Formula; Space group; System; experiment; Theory; Longitudinal wave velocity of the polycrystalline aggregate [km s⁻¹]; Isotropic aggregate V_S [km s⁻¹]; Debye temperature from elastic wave velocities [K]
cubic cadmium oxide (CdO); #225; -; Debye temperature = 415 K (cubic); DFT-PBE; 4.872; 2.364; 330.8
cubic BTO (BaTiO3); #221; on the lattice of BaSnO3; unstrained BaTiO3 (P4mm): longitudinal speed of sound = 5.5 km/s, transverse speed of sound = 3160 m/s, or 3.16 km/s (298 K, poled ceramic, constant D (piezoelectrically stiffened)); MACE-MPA-0 (machine-learned potential); 5.957; 3.563; 479.8
In2GaP3; Cc; -; -; DFT-PBE; 4.998; 2.830; 320.9
SrBr2; Fm-3m; on the lattice of SrCl2; -; MACE-MPA-0 (machine-learned potential); 4.382; 1.947; 213.0
rock-salt NbC; Fm-3m; -; Debye temperature = 790 K (calorimetric, T³ term of the low-temperature heat capacity); PET-OMAD-S (machine-learned potential); 7.484; 4.107; 612.4
K2SbNbO6; Fm-3m; -; -; DFT-PBEsol; 8.134; 4.839; 685.5
cubic Cd3SrO4; #221; -; -; PET-OMat-S (machine-learned potential); 5.012; 2.673; 363.3
fcc cobalt; -; -; "Debye temperature = 410 K (cubic); Co (P63/mmc): longitudinal speed of sound = 5.827 km/s (298 K), transverse speed of sound = 3.049 km/s (298 K)"; SevenNet-l3i5 (machine-learned potential); 4.529; 2.654; 394.7
monoclinic Al3AsSb2; #8; -; -; PET-OMat-S (machine-learned potential); 4.888; 2.791; 304.6
L12 Pd3Fe; -; -; -; EAM (force field); 4.977; 2.299; 319.6
antifluorite magnesium plumbide; -; -; Debye temperature = 275 K (from elastic constants, from measured elastic constants); CHGNet 0.3.0 (machine-learned potential); 2.489; 0.407; 45.68
cubic Al2YLaO6; #225; -; -; SevenNet-l3i5 (machine-learned potential); 7.824; 4.516; 677.4
rock-salt RbCl; Fm-3m; -; longitudinal speed of sound = 3.094 km/s (rock salt, 300 K, Hill average from single-crystal stiffnesses, ultrasonic pulse), transverse speed of sound = 1.65 km/s (298 K), Debye temperature = 165 K; PET-OMat-S (machine-learned potential); 3.034; 1.696; 167.7
B20 cobalt monosilicide; -; on the lattice of CoGe; unstrained CoSi (P213): Debye temperature = 625 K (single crystal, from elastic constants, from measured low-temperature elastic constants); DFT-PBEsol; 5.950; 3.612; 520.2
cubic SnPdSc; #216; -; -; MACE-MPA-0 (machine-learned potential); 4.130; 2.034; 241.4
4H-germanium carbide; -; started as P63mc (form 2); -; GFN1-xTB (tight binding); 7.340; 4.385; 623.7